Crystal	Space group	Case	expt.	Method	Volume [Å³/atom]
Ga2AsP	Cm	-	-	PET-OMat-S (machine-learned potential)	22.3
w-aluminium nitride	-	+3% strain applied along the [112̄0] axis	unstrained AlN (P63mc): volume 10.43 Å³/atom (diffraction)	revPBE+D3(BJ)	10.4